double perovskite Cs₂NaYBr₆ | DFT (LDA) | CBM effective mass 1.28 mₑ
BeZnS₂ (P4̄m2, no. 115) | PET-OMat-S (machine-learned potential) | bulk elastic modulus 80 GPa
wurtzite cadmium selenide (P6₃mc, no. 186), at 0.5 GPa | PET-MAD-S 1.6+D3(BJ) (machine-learned potential) | mean atomic volume 28.1 Å³/atom [lab value: CdSe (P63mc) at ambient pressure: volume = 28.05 Å³/atom (diffraction)]
SrGaSnH (P3m1, no. 156), +4.5% uniaxial strain along [0001] | DFT (r2SCAN) | theoretical Eg^dir 0.879 eV
fcc gold, +1% biaxial strain in the (001) plane | DFT-PBEsol | basal-plane ρe-ph at 300 K 2.415 μΩ-cm | phonon-limited resistivity along the c axis at 300 K 2.379 μΩ-cm | electron-phonon coupling constant λ 0.165 | electron mean free path λ (300 K) 36.20 nm [lab value: unstrained Au (Fm-3m): resistivity = 2.4 μΩ cm (300 K), electron–phonon coupling constant = 0.13 (femtosecond pump-probe reflectivity); unstrained Au (fcc, Fm-3m): resistivity = 2.2 μΩ cm (293 K)]
γ-MoC (P-6m2), at 5 GPa | DFT-PBEsol | unit cell dimension a 2.879 Å | c 2.797 Å | crystal density 8.925 g/cm3 | mean distance to the closest neighbouring atom 2.173 Å | shortest Mo–neighbor distance in the first coordination shell 2.173 Å | maximum distance from Mo to its first-shell neighbors 2.173 Å [lab value: MoC (γ, hexagonal, P-6m2) at ambient pressure: a = 2.901 Å, density = 8.65 g/cm³]
CsCl-type ScRu | DFT (LDA) | DOS within ~0.2 eV of EF 0.852 states/eV per atom | mean Fermi speed 5.503 10⁵ m/s | G_VRH 59.81 GPa | VRH Young's modulus 160.4 GPa | elastic constant C11 277.1 GPa | elastic constant C12 113.3 GPa [lab value: Young's modulus = 155 GPa (B2)]
tetragonal TlInSe2 (I4/mcm) | DFT (LDA) | theoretical electronic band gap 0.32 eV [lab value: band gap = 1.21 eV (single crystal, indirect)]
galena (PbS) (Fm-3m) | HSE06@PBE | theoretical electronic band gap 0.73 eV [lab value: band gap = 0.41 eV (cubic, 298 K)]
B1 lithium fluoride | DFT-PBEsol | theoretical Eg^dir 9.088 eV [lab value: band gap = 13.6 eV (direct)]
face-centered cubic zirconium | DFT (LDA) | DOS within ~0.2 eV of EF 1.373 states/eV per atom | mean Fermi speed 5.288 10⁵ m/s | directionally averaged bare plasma frequency 7.129 eV | direction-averaged ρλ 5.555 10⁻¹⁶ Ω m²
cubic boron phosphide, -1.2% biaxial strain in the (001) plane | PET-OMat-S (machine-learned potential) | energy relative to the unstrained structure 3.994 meV/atom | average of the two in-plane principal stresses (tension taken as positive) -4.552 GPa